HISS run on CaAgMgSi2 (space group I-4m2) finished: elastic constant C33 = 154.0 GPa, elastic constant C44 = 56.95 GPa, Poisson's ratio (Hill average) = 0.211, longitudinal speed of sound in a polycrystal = 5.887 km/s, transverse speed of sound in a polycrystal = 3.561 km/s, elastic Debye temperature = 432.3 K
mTASK run on O4 Sb1 Sc1 (space group P21/c) finished: electron effective mass = 0.53 electron masses
LDA run on Cl3 P1 (space group P63), 1.5 GPa finished: volume = 23.1 Å³ per atom
HISS run on Fr3CsPt2H4 (space group Amm2), +3% biaxial strain in the (100) plane finished: calculated band gap = 2.21 eV
r2SCAN run on As1 Li3 O4 (space group I-42m) (remark: without LO-TO splitting) finished: highest zone-center phonon = 801 cm⁻¹; vs measured: As1 Li3 O4 (Pnma): highest zone-centre phonon = 888 cm⁻¹ (powder, infrared absorption)
AM05 run on ScMo5 intermetallic (space group C2/m), 3 GPa finished: density of states within about 0.2 eV of the Fermi level = 0.684 states/eV per atom
r2SCAN run on L12-ordered Fe3Pt finished: lattice constant a = 3.745 Å, density = 11.47 g/cm³, mean distance to the nearest neighbour = 2.648 Å; vs measured: a = 3.727 Å
PBEsol run on AuPd intermetallic (space group P-6m2) finished: resistivity times mean free path, ρλ (in the basal plane) = 7.224 10⁻¹⁶ Ω m², resistivity times mean free path, ρλ (along c) = 16.25 10⁻¹⁶ Ω m²
HSE06 run on MgAgCu2 intermetallic (space group I4/mmm) finished: volume = 15.0 Å³ per atom
LDA run on barium tantalum tin oxide Ba2TaSnO6 (space group P4/mmm) finished: density of states within about 0.2 eV of the Fermi level = 0.180 states/eV per atom
PET-OMAD-S (machine-learned potential) run on calcium zinc oxide CaZnO2 (space group Pnma) finished: mean lattice thermal conductivity at 300 K = 2.640 W/(m K), mean lattice thermal conductivity at 300 K with a single isotope of each element = 2.663 W/(m K)
PBEsol run on In1 S3 Sb1 (space group P21/m) finished: static dielectric constant = 47.5
PBEsol run on sodium oxide NaO (space group P63/mmc), 4.5 GPa finished: calculated smallest direct gap = 2.048 eV
PET-OMAD-S (machine-learned potential) run on S3 Sn2 Te1 (space group C2/m) (remark: doubtful: it includes the strain energy of another functional's geometry) finished: formation energy = -0.32 eV per atom
HSE06 run on Si1 Te2 (space group I-42d), uniaxial [001] strain of -1.6% finished: calculated smallest direct gap = 2.238 eV
vdW-DF run on sodium strontium tin bromide Na2SrSnBr6 (space group R3) finished: formation energy = -1.89 eV per atom
rVV10 run on S1 Se5 Sn2 Ti1 (space group P3m1) (remark: doubtful: differences from other cells or methods may come from unequal k-meshes, smearings or other settings; without LO-TO splitting) finished: highest zone-center phonon = 300 cm⁻¹
r2SCAN run on CaAl2Bi2 intermetallic (space group R-3m) finished: lowest optical phonon at the zone centre (negative if imaginary) = 51.90 cm⁻¹
r2SCAN run on lead hafnium oxide PbHfO3 (space group R3m) finished: lowest optical phonon at the zone centre (negative if imaginary) = 77.00 cm⁻¹, mean electronic relative permittivity = 5.316, long-wavelength refractive index (mean over directions) = 2.306, birefringence (extraordinary less ordinary index) = -0.037
r²SCAN+rVV10 run on hexagonal TiB2 finished: density of states within about 0.2 eV of the Fermi level = 0.129 states/eV per atom
LDA run on Ge1 O4 Si1 (space group P1) (remark: doubtful: it includes the strain energy of another functional's geometry) finished: formation energy = -2.48 eV per atom
PBEsol run on Al1 As2 In3 P2 (space group Cmm2) finished: lowest optical phonon at the zone centre (negative if imaginary) = 53.66 cm⁻¹, mean lattice thermal conductivity at 300 K = 16.82 W/(m K), mean lattice thermal conductivity at 300 K with a single isotope of each element = 16.85 W/(m K)
PBEsol run on ScTa3Zr2 intermetallic (space group P-62m) (remark: without LO-TO splitting) finished: highest zone-center phonon = 239 cm⁻¹
MACE-MPA-0 (machine-learned potential) run on cesium osmium fluoride CsOsF6 (space group R-3m), shear strain of +2.4% between the [1-100] and [11-20] directions finished: energy relative to the unstrained cell = 0.291 meV/atom, shear stress = 0.183 GPa